Computed values

Q: What does r2SCAN+rVV10 give for rock-salt magnesium sulfide?
A: The computed electronic band gap is 3.45 eV.

Q: What does r²SCAN give for a (11-20) slab of NbAu2 [P6/mmm, no. 191]?
A: The vacuum work function is 5.09 eV.

Q: What does GGA-PBE give for ZrCu2Zn [Fm-3m, no. 225]?
A: The atomic volume is 15.0 Å^3/atom.
When it is measured, the volume is 14.75 Å³/atom (diffraction).

Task: estimate the HSE result for LiSbO3 [Pnna].
Answer: computed min. direct gap 4.24 eV

Task: estimate the r2SCAN+U, at the ground state's structure result for K2NaAlP2 [Ibam, no. 72].
Answer: estimated depth of the Eu²⁺ 5d level below the conduction band minimum 0.79 eV

Task: estimate the DFT code (r2SCAN) result for GaAs doped to 10^18.3 cm⁻³ with magnesium, grown at 720 °C in 10^−1 bar of hydrogen with the anion chemical potential a fraction 0.9 of the way from the anion-poor to the anion-rich limit, and subsequently annealed at 550 °C.
Answer: log₁₀ of the free-hole density nh in cm⁻³ 18.30, acceptor ionization energy EA 0.0208 eV, log₁₀ of the concentration of compensating charges in cm⁻³ 14.89 and supersaturation in energy terms -0.480 eV

Q: What does r²SCAN give for ScHfOs2 [Fm-3m, no. 225]?
A: The computed electronic band gap is 0.00 eV.

Task: estimate the r²SCAN result for SiC: 4H-SiC with 1 N added, and 1 C and 1 Si removed, in charge state −1, structure b1f64d.
Answer: E − E_initial -2.91 eV

Task: estimate the GGA-PBEsol result for KBaSc(BO3)2 [R3m, no. 160].
Answer: E_form -2.87 eV atom⁻¹

Q: What does GGA-PBEsol give for CsRbH2 [Fm-3m, no. 225]?
A: The band gap temperature coefficient near 300 K at fixed lattice is 0.221 meV/K, the PBEsol high-frequency dielectric constant is 3.6, the ε0 (PBEsol) is 14.3 and the average energy of the IR-active phonons calculated with PBEsol is 81 meV.

Q: What does r2SCAN+rVV10 give for TlF (thallium(I) fluoride) [Pbcm, no. 57]?
A: The computed electronic band gap is 3.11 eV.

Q: What does r2SCAN+rVV10 give for a (101) slab of KNa2BN2 [I4/mmm, no. 139]?
A: The specific surface energy is 0.63 J m-2.

Task: estimate the r²SCAN result for HfSnGeO6 [P312, no. 149].
Answer: atomic volume 11.2 Å^3/atom

Q: What does VASP (PBEsol with hybrid band edges) give for WS2 containing 10^19.2 Nb atoms/cm³, grown at 1100 °C and anion richness 0 (0 = anion-poor, 1 = anion-rich)?
A: The log₁₀ of the free-hole density nh in cm⁻³ is 17.96 and the supersaturation in energy terms is -0.478 eV.

Q: What does r²SCAN give for RbAlO2 (rubidium aluminate) [I-42d, no. 122]?
A: The self-trapping energy EST of a hole is 0.58 eV and the hole polaron level above the VBM is 1.63 eV.

Q: What does VASP (PBEsol with hybrid band edges) give for GaAs containing 10^16.95 Be atoms/cm³, grown at 750 °C and anion richness 0.6 (0 = anion-poor, 1 = anion-rich)?
A: The log₁₀ of the free-hole density nh in cm⁻³ is 16.93, the log₁₀ of the concentration of compensating charges in cm⁻³ is 14.19, the log₁₀ solid solubility (cm⁻³) is 20.08 and the supersaturation in energy terms is -1.26 eV.

Q: What does r²SCAN give for LaCu2P2 [I4/mmm, no. 139]?
A: The E_form is -0.84 eV atom⁻¹.

Q: What does r²SCAN give for zircon-type scandium arsenate [I41/amd, no. 141]?
A: The computed min. direct gap is 4.70 eV.

Task: estimate the r2SCAN+rVV10 result for quadruple perovskite Cs4Bi2CdCl12.
Answer: calculated density 4.08 g cm⁻³, E_hull (compound itself excluded from the hull) -1 meV/atom and cohesive energy of the solid 3.15 eV atom⁻¹

Task: estimate the r²SCAN result for Ag3SBr (silver sulfide bromide) [R32, no. 155].
Answer: calculated density 6.31 g cm⁻³ and cohesive energy of the solid 2.81 eV atom⁻¹

Q: What does our DFT code (PBEsol) give for InAs: InAs with 4 As added, in charge state +1, structure ac64e7?
A: The E − E_initial is -0.19 eV.

Q: What does DD-r2SCANH give for Li5AlO4 [Pmmn]?
A: The DD-r2SCANH minimum direct gap minus fundamental gap is 0.03 eV.

Q: What does TASK give for Li2ZnCl4 (lithium tetrachlorozincate) [Cmmm, no. 65]?
A: The computed energy difference ΔEg between the smallest direct and fundamental band gaps in TASK is 0.00 eV.

Task: estimate the r²SCAN result for LaCuSi [P63/mmc, no. 194].
Answer: atomic volume 21.5 Å^3/atom
In the lab, it shows a volume of 21.41 Å³/atom (diffraction).

Task: estimate the HSE result for LiNdSe2 [I41/amd, no. 141] (remark: 4f levels left out).
Answer: computed min. direct gap 2.24 eV

Q: What does r2SCAN+rVV10 give for a (100) slab of GdFeO3-type barium zirconium sulfide?
A: The IP is 6.17 eV.

Task: estimate the r²SCAN result for Li2BaPd2 [I4/mmm, no. 139].
Answer: net magnetization 0.00 μB per atom

Task: estimate the B3LYP-D3(BJ) energies with OrbMol vibrations in transition-state theory result for SiMe2(NMe2)2, 200 °C.
Answer: log10 of the oxide selectivity 10.3

Task: estimate the r²SCAN result for MgPtAl [P4/nmm, no. 129].
Answer: E_form -0.85 eV atom⁻¹

Task: estimate the r2SCAN+rVV10 result for LaBSe3 [P21/c, no. 14].
Answer: calculated density 5.37 g cm⁻³, E_hull (compound itself excluded from the hull) 9 meV/atom and cohesive energy of the solid 5.00 eV atom⁻¹

Task: estimate the r²SCAN result for double perovskite neodymium magnesium titanate.
Answer: shear modulus 92 GPa and Young's modulus E 234 GPa

Task: estimate the r²SCAN result for AgMgCl3 [R-3, no. 148].
Answer: atomic volume 22.3 Å^3/atom